Compound	Symmetry	Case	Functional	Remark	Result	measured
Al2AsSb	P-4m2	ε_[110] = -1%, uniaxial	DFT (PBEsol)	-	theoretical E_g (direct) 0.598 eV	-
IrLa2Ni	R3m	-	DFT-LDA	doubtful	⟨v_F⟩ 2.375 10⁵ m/s	-
RbAlPH	P63mc	-1.5% biaxial strain in the (0001) plane	DFT (PBEsol)	without LO-TO splitting	highest Γ-point phonon frequency 1662 cm-1	-
AsCu3Fe3Sb2	P-6	-	r2SCAN meta-GGA	not the ground state	E_f 0.2 eV atom⁻¹	-
SZn	P3m1	(11-20) plane strained biaxially by +1%	r2SCAN meta-GGA	-	elastic strain energy 1.752 meV per atom; mean in-plane normal stress in the tension-positive convention 1.435 GPa	-
Ge2LuMnNi	I-4m2	-	DFT (PBEsol)	-	D(E) averaged from about 0.4 eV below to about 0.4 eV above E_F 0.803 states/eV per atom; near-E_F spin polarization -14.25 %; highest zone-center phonon frequency of the computed cell 314.7 cm-1; maximum site-projected spin moment 1.681 μ_B; mixing energy relative to LuMn2Ge2 and LuNi2Ge2 in the I4/mmm structure 50.94 meV per atom	-
Cu2S3	Fdd2	-	r2SCAN meta-GGA	-	mean atomic volume 18 Å^3/atom	-
Ruddlesden-Popper Ba2O4Sn	-	ε_[100] = +3%, uniaxial	r2SCAN meta-GGA	-	theoretical band-gap energy 3.3 eV	-
N2OTi2	C2/m	-	r²SCAN+D3(BJ)	-	E_f -2.2 eV atom⁻¹	-
H3KSi	P2_1/m	-	SCAN+rVV10	-	E_f -0.2 eV atom⁻¹	-
GeS3Se3Sn2	P3m1	-	r²SCAN+D3(BJ)	-	E_f -0.4 eV atom⁻¹	-
Al2In3Sb5	I-4m2	-	DFT (PBEsol)	-	lowest zone-centre optic mode frequency (negative when imaginary) 33.84 cm-1; directionally averaged lattice thermal conductivity κ_L at 300 K 8.760 W/mK; basal-plane (⊥ c) lattice thermal conductivity at T = 300 K 10.10 W/mK; mean κ_lat of the monoisotopic crystal at T = 300 K 8.812 W/mK	-
LaSe4Y	C2/m	-	DFT-LDA	-	electron band mass 0.39 mₑ	-
B1 SeZn	-	(001) plane strained biaxially by +1%	HSE03	without LO-TO splitting	highest Γ-point phonon frequency 71 cm-1	unstrained SeZn (zinc blende, F-43m): highest zone-centre phonon 205 cm⁻¹ (powder, 300 K, Raman scattering)
Cl6Cs2NaRh	Fm-3m	-	DFT (PBEsol)	-	elastic modulus C44 11.66 GPa; Poisson's ratio from the Hill-averaged bulk and shear moduli 0.268; v_L (polycrystal) 3.284 km/s; isotropic aggregate V_S 1.849 km/s; Debye temperature (elastic) 205.4 K	-
LaSi3Zr	P6_3/mmc	-	PET-OMAD-S (machine-learned potential)	without LO-TO splitting	highest Γ-point phonon frequency 491 cm-1	-
SrSnN2	I-42d	on the lattice of CaSnN2	HSE06 hybrid DFT	without LO-TO splitting	highest Γ-point phonon frequency 769 cm-1	-
SbSc2Se	P-6m2	-	optPBE-vdW	-	D(E) averaged from about 0.2 eV below to about 0.2 eV above E_F 0.507 states/eV per atom; ⟨v_F⟩ 3.932 10⁵ m/s	-
Fe3N2	I4/mmm	ε_[100] = -0.75%, uniaxial	PBEsol+SOC	not the ground state	D(E) averaged from about 0.4 eV below to about 0.4 eV above E_F 1.171 states/eV per atom; maximum site-projected spin moment 2.480 μ_B; maximum on-site orbital magnetic moment (absolute value) 0.070 μ_B	-
CaTe4Tl2	Cccm	-	HSE03+SOC	-	theoretical band-gap energy 0.3 eV	-
GaAl2SbP2	Cm	-	PBEsol on HSE06 bands+SOC	-	orientation-averaged electron mobility at 300 K 337.6 cm²/Vs; μ_h (300 K, directional average) 128.7 cm²/Vs	-
Ga3AlN4	R3m	-	AM05	-	mean atomic volume 11 Å^3/atom	-
AuBaSi3	I4mm	-	HSE06 hybrid DFT	-	mean atomic volume 20 Å^3/atom	-
Cs2I5Li3	C2/m	-	DFT (PBEsol)	-	mean atomic volume 37 Å^3/atom	-